Computed values

Q: What does PET-OMAD-S (machine-learned potential) give for Au4Cu3In (I4/mmm) (+0.8% uniaxial strain along [100])?
A: The cell volume per atom is 15.4 Å3/atom.

When unstrained CuCr2Se4 (Fd-3m) is measured, the volume is 19.72 Å³/atom (293 K, diffraction).
Task: estimate the PBEsol result for CuCr2Se4 (Fd-3m) (-1.5% uniaxial strain along [111]).
Answer: cell volume per atom 19.0 Å3/atom

Q: What does PBEsol give for BaCdAsF (P4/nmm, #129)?
A: The cell volume per atom is 22.7 Å3/atom.

Task: estimate the PBEsol result for Au2HgGeS3Se (Cm).
Answer: cell volume per atom 22.8 Å3/atom

Task: estimate the r²SCAN result for TaNi4Al5 (P4/mmm, #123) (+0.5% biaxial strain parallel to (001)).
Answer: cell volume per atom 12.7 Å3/atom

Task: estimate the WC result for Ca4AsS2Cl (I4/mmm).
Answer: cell volume per atom 23.7 Å3/atom

Q: What does PET-OMAD-S (machine-learned potential) give for In5GaAs4Sb2 (P3m1, #156)?
A: The cell volume per atom is 29.4 Å3/atom.

Q: What does PBEsol give for ordered Cd0.5Hg0.5Se0.5Te0.5 (Pmm2, #25) (+3% biaxial strain parallel to (010))?
A: The cell volume per atom is 32.5 Å3/atom.

Task: estimate the SCAN+rVV10 result for Cs4KCuO2Se (P4/mmm, #123).
Answer: cell volume per atom 33.9 Å3/atom

Q: What does PBEsol give for Cu4ZnSn (P-1) (remark: doubtful: it relaxed to a cell whose proportions differ from the given one's by over 8%)?
A: The cell volume per atom is 13.5 Å3/atom.

Q: What does r²SCAN give for Ni2CuIn2 (P-3m1, #164) (-1.5% biaxial strain parallel to (0001))?
A: The cell volume per atom is 15.5 Å3/atom.

Task: estimate the SG4 result for AuSn4P2 (C2/m, #12).
Answer: cell volume per atom 23.7 Å3/atom

Task: estimate the PBEsol result for NiLi8 (I4/mmm, #139).
Answer: cell volume per atom 16.6 Å3/atom

Measurements on TaTe2 (C2/m) at ambient pressure find a volume of 26.32 Å³/atom (diffraction).
Q: What does BEEF-vdW give for monoclinic tantalum ditelluride (C2/m, #12) (under 3 GPa)?
A: The cell volume per atom is 25.9 Å3/atom.

Q: What does PET-OMat-S (machine-learned potential) give for Pd2Cd (P63/mmc)?
A: The cell volume per atom is 17.0 Å3/atom.

Q: What does HSEsol give for Tm2O2Se (thulium oxyselenide) (P-3m1, #164)?
A: The cell volume per atom is 16.3 Å3/atom.

Task: estimate the LDA result for In3Se3S (R-3m).
Answer: cell volume per atom 25.8 Å3/atom

Q: What does LDA give for FePt6Pd (P4/mmm)?
A: The cell volume per atom is 14.2 Å3/atom.

Task: estimate the PBEsol result for ordered Ga0.75In0.25As (P3m1, #156).
Answer: cell volume per atom 24.1 Å3/atom

In the lab, HfO2 (P21/c) shows a volume of 11.53 Å³/atom (diffraction).
Task: estimate the PBEsol result for rutile hafnia (P42/mnm, #136).
Answer: cell volume per atom 12.3 Å3/atom

Task: estimate the r²SCAN result for ordered In0.5Al0.5Te (Cm, #8).
Answer: cell volume per atom 32.8 Å3/atom

Q: What does PET-OMat-S (machine-learned potential) give for WPt3 (P63/mmc, #194)?
A: The cell volume per atom is 15.6 Å3/atom.

Q: What does PBEsol give for ordered Sn0.5Ge0.5Pb3 (Pmm2, #25) (under 1 GPa)?
A: The cell volume per atom is 36.8 Å3/atom.

Task: estimate the r²SCAN result for Ni4InSn2Sb (I4/mmm, #139).
Answer: cell volume per atom 17.7 Å3/atom